Simulation summary

Calculations on ScCuAg (space group I4mm) with SCAN yield a cell volume per atom of 16.5 Å^3/atom.

Calculations on NiCu₃Al₂ (space group P3̄m1) with r2SCAN yield a cell volume per atom of 12.4 Å^3/atom.

With r2SCAN, we obtain for ordered Sc₀.₇₅Al₀.₂₅N (space group I4/mmm) (+0.5% isotropic strain within the (001) plane) a cell volume per atom of 10.8 Å^3/atom.

Calculations on MgCd₂S₂Te (space group P3m1) (pressure: 6 GPa) with AM05 yield a cell volume per atom of 24.7 Å^3/atom.

With PBEsol, we obtain for Al₃PAsSb (space group C222) (-2% [010] uniaxial strain) a cell volume per atom of 23.8 Å^3/atom.

Calculations on RuPb2 (space group I4/mcm) (at 6 GPa) with PBEsol yield a cell volume per atom of 20.3 Å^3/atom.

With HSE12s, we obtain for Ga5PN3Sb (space group R3m) a cell volume per atom of 16.2 Å^3/atom.

Calculations on NbMoS₃Se (space group P3m1) with rev-vdW-DF2 yield a cell volume per atom of 19.5 Å^3/atom.

With HSE06, we obtain for In₅N₂PAs₂ (space group R3m) (+2.4% isotropic strain within the (0001) plane) a cell volume per atom of 23.0 Å^3/atom.

With HSE06, we obtain for ZrVNiSi₃ (space group Amm2) a cell volume per atom of 14.4 Å^3/atom.

With PBEsol, we obtain for Ba₂LaNbO₆ (space group C2/m) (-1% [010] uniaxial strain) a cell volume per atom of 15.7 Å^3/atom. In the lab, unstrained Ba2LaNbO6 (C2/m) shows a volume of 16.10 Å³/atom (diffraction).

With r2SCAN, we obtain for Heusler ZrNi₂Ga (space group Fm3̄m) a cell volume per atom of 13.9 Å^3/atom. Measurements on it find a volume of 14.21 Å³/atom (diffraction).